When InAlP2 (P-4m2, #115) is calculated with PBE+D3(BJ), the hole effective mass (harmonic mean over directions) is 0.262 mₑ.
We ran PBEsol on HSE06 bands+SOC on w-AlN (biaxially strained by +3% in the (0001) plane) and found that its μn (directional avg., T = 300 K) is 639.4 cm²/Vs, its mean μe in the strained plane at room temperature is 780.1 cm²/Vs, its 300 K electron mobility, perpendicular to the plane of strain is 358.2 cm²/Vs, its one-third of the trace of the hole mobility tensor at room temperature is 83.63 cm²/Vs, its mean in-plane hole mobility at room temperature (plane of strain) is 46.63 cm²/Vs and its hole mobility μ⊥ at room temperature (perpendicular to the strain plane) is 157.6 cm²/Vs. In experiments on unstrained AlN (P63mc), the electron mobility is 426 cm²/(V s). In experiments on unstrained AlN (wurtzite, P63mc), the hole mobility is 14 cm²/(V s) (300 K, intrinsic).
When MoAg (Pmma, #51) is calculated with DFT-PBEsol, the density is 10.72 g/cm³, the mean NN distance is 2.662 Å, the unit-cell parameter a is 4.586 Å, the unit-cell parameter b is 2.662 Å, the c lattice constant is 5.173 Å and the avg. NN distance at the Ag site (12 neighbors) is 2.833 Å.
We ran DFT-PBEsol on HfNbC2 (P4/mmm, #123) and found that its N(E) within ~0.2 eV of EF is 0.297 states/eV per atom, its mean Fermi speed is 7.020 10⁵ m/s, its G_Hill is 212.3 GPa, its Young's modulus (Voigt–Reuss–Hill average) is 510.1 GPa, its elastic modulus C11 is 549.0 GPa and its elastic modulus C12 is 186.4 GPa.
We ran DFT-PBEsol on CuS2 (Pa-3) (remark: without LO-TO splitting) and found that its maximum zone-center phonon frequency (no LO-TO splitting) is 507 cm⁻¹. Experimentally, it has a highest zone-centre phonon of 512 cm⁻¹ (powder, Raman scattering in a diamond anvil cell).
When WMoCSi (Pmm2) is calculated with DFT-PBEsol, the formation energy from the elements is -0.02 eV per atom.
We ran vdW-DF on antifluorite Na2Se (Fm-3m) (at 0.5 GPa) and found that its average volume per atom is 27.3 Å³/atom. As measured, Na2Se (Fm-3m) at ambient pressure has a volume of 26.31 Å³/atom (diffraction).
When fcc Al is calculated with DFT-PBE, the average volume per atom is 16.5 Å³/atom. When it is measured, the volume is 16.60 Å³/atom (diffraction).